Simulation summary

Compound	Space group	Case	Method	Remark	Result	experiment
β-Sn	-	uniaxial strain ∥ [110]: -1.5%	PET-OMat-S (machine-learned potential)	-	V/N 28 A^3/atom	unstrained Sn (I41/amd): volume = 27.06 Å³/atom (298 K, diffraction)
Al3NPAs	Imm2	-	MVS	-	calculated minimum direct energy gap 1.241 eV	-
triclinic Cd3 P8 Zn1	#1	-	r2SCAN meta-GGA	-	one-third of the trace of the high-frequency dielectric tensor 8.862; directionally averaged long-wavelength refractive index 2.977	-
Zr2CrFe3	R-3m	-	PET-OMat-S (machine-learned potential)	not the ground state	shear modulus (VRH average) 47.46 GPa; E$_{Hill}$ 125.2 GPa; C$_{11}$ 210.3 GPa; C$_{12}$ 83.01 GPa; C$_{13}$ 81.12 GPa; C$_{33}$ 144.8 GPa	-